- Bi$_4$Sb [#139]: PET-OMAD-S (machine-learned potential) elastic constant C44 19.80 GPa
- ordered Mg$_{0.5}$Zn$_{0.5}$O [#123]: GGA-PBE theoretical band gap 1.8 eV [measured: Mg0.5Zn0.5O (alloy): band gap = 4.5 eV (film)]
- Mg$_2$PbSn$_2$S$_5$ [#139], -1% biaxial strain in the (001) plane: PET-OMat-S (machine-learned potential) volume 23 Å³ per atom
- PtPdSi [#216], +3% biaxial strain in the (001) plane: LDA density of states within about 0.2 eV of the Fermi level 0.397 states/eV per atom, mean Fermi velocity 7.619 10⁵ m/s
- Cd2SeTe [R3m], +2% biaxial strain in the (0001) plane, other dimensions held: GGA-PBE lowest optical phonon at the zone centre (negative if imaginary) 33.36 cm⁻¹
- Na$_4$RuIrO$_6$ [#5]: GGA-PBEsol lattice constant a 5.425 Å, lattice constant b 9.390 Å, lattice constant c 5.589 Å, density 5.946 g/cm³, mean distance to the nearest neighbour 2.104 Å, β of the conventional cell 109.2 °
- W3Mo4 [Fmmm], -1.6% biaxial strain in the (001) plane: GGA-PBE longest distance from W to its first shell of neighbours 2.771 Å, strain normal to the (001) plane 1.437 %
- Li$_7$BiO$_6$ [#146]: PW91 theoretical band gap 2.2 eV
- ordered Hf$_{0.2}$Zr$_{0.8}$O$_2$ [#87]: HSE theoretical band gap 5.0 eV
- trigonal PtMo₂ReS₈ [P3m1, no. 156]: r²SCAN net magnetic moment 0.1 μB per atom
- CoPb$_2$TeO$_6$ [#225], +2% biaxial strain in the (001) plane: GGA-PBE (remark: not the ground state) volume 13 Å³ per atom [measured: unstrained CoPb2TeO6 (Fm-3m): volume = 12.82 Å³/atom (diffraction)]
- CuSn$_3$O$_4$ [#99], +1% biaxial strain in the (001) plane: r²SCAN+rVV10 volume 16 Å³ per atom
- In$_4$GaAlN$_6$ [#156]: PET-MAD-S 1.6 (machine-learned potential) lowest optical phonon at the zone centre (negative if imaginary) 53.28 cm⁻¹
- AlN [P-6m2]: GGA-PBEsol energy relative to the zinc blende structure 736.1 meV/atom
- thiospinel NiCo$_2$S$_4$, -0.8% uniaxial strain along [110]: GGA-PBEsol density 5.225 g/cm³, mean distance to the nearest neighbour 2.156 Å, shortest distance from S to its first shell of neighbours 2.132 Å, longest distance from S to its first shell of neighbours 2.219 Å, mean transverse strain 0.274 %
- Ag7MnAs4 [P-42m], at 1 GPa: GGA-PBE density of states within about 0.4 eV of the Fermi level 0.333 states/eV per atom, spin polarisation near the Fermi level 22.35 %, largest spin moment on one atom 3.162 μB
- LiAuSn$_2$ [#164]: r²SCAN lattice constant a 4.383 Å, lattice constant c 5.442 Å, density 8.095 g/cm³, mean distance to the nearest neighbour 2.756 Å, shortest distance from Li to its first shell of neighbours 2.721 Å, longest distance from Li to its first shell of neighbours 2.963 Å
- HfZrN$_2$O [#8], +4.5% biaxial strain in the (010) plane: MACE-MPA-0 (machine-learned potential) volume 13 Å³ per atom
- ordered Si$_{0.5}$Ge$_{0.5}$ [#166], +0.5% biaxial strain in the (0001) plane: GGA-PBEsol lowest optical phonon at the zone centre (negative if imaginary) 73.03 cm⁻¹
- GeSi3 [R3m], +1% biaxial strain in the (0001) plane: GGA-PBE (remark: without LO-TO splitting) highest zone-center phonon frequency 471 cm⁻¹ [measured: Si0.75Ge0.25 (diamond-type random alloy, Fd-3m): highest zone-centre phonon = 502 cm⁻¹ (film, 300 K, Raman scattering)]
- TiCuSn [#186], +4.5% shear strain between [1-100] and [11-20]: GGA-PBE density of states within about 0.2 eV of the Fermi level 0.534 states/eV per atom
- Cu$_4$NH [#215], +1.2% biaxial strain in the (001) plane: PET-OMat-S (machine-learned potential) energy relative to the unstrained cell 0.213 meV/atom, mean in-plane stress, positive in tension 0.318 GPa
- TiMoS$_3$Se [#156], -0.5% uniaxial strain along [11-20]: PBE+D3(BJ) lattice constant a 3.248 Å, lattice constant c 12.08 Å, density 4.813 g/cm³, mean distance to the nearest neighbour 2.426 Å, shortest distance from Se to its first shell of neighbours 2.544 Å, longest distance from Se to its first shell of neighbours 2.545 Å
- ZnCuSi$_2$ [#31]: GGA-PBEsol density of states within about 0.2 eV of the Fermi level 0.369 states/eV per atom
- rock-salt LaP: PET-OMAD-S (machine-learned potential) volume 27 Å³ per atom [measured: volume = 27.34 Å³/atom (diffraction)]
- HfWO5 [Pmm2], +1% biaxial strain in the (001) plane: GGA-PBEsol (remark: doubtful: the gap is so narrow that the bands may be inverted) mean electron effective mass 0.82 electron masses
- η-AuSn$_4$ [#68], -2.25% biaxial strain in the (001) plane: GGA-PBE (remark: doubtful) energy relative to the unstrained cell 6.355 meV/atom
- In$_6$P$_5$As [#21], +2.4% biaxial strain in the (001) plane: r²SCAN+D3(BJ) hole mass (harmonic mean over directions) 0.115 m_e
- MgPbO$_2$ [#38]: r²SCAN (remark: doubtful: it includes the strain energy of another functional's geometry) formation energy -1.8 eV per atom
- Na2Nb3S6 [R32], -1% uniaxial strain along [0001]: GGA-PBEsol volume 19 Å³ per atom
- ordered CsCd$_{0.5}$Hg$_{0.5}$Cl$_3$ [#225]: LDA (VWN) (remark: doubtful: the gap is so narrow that the bands may be inverted) hole mass (harmonic mean over directions) 0.560 m_e
- CrVO$_3$ [#148]: MACE-MPA-0 (machine-learned potential) elastic constant C44 84.33 GPa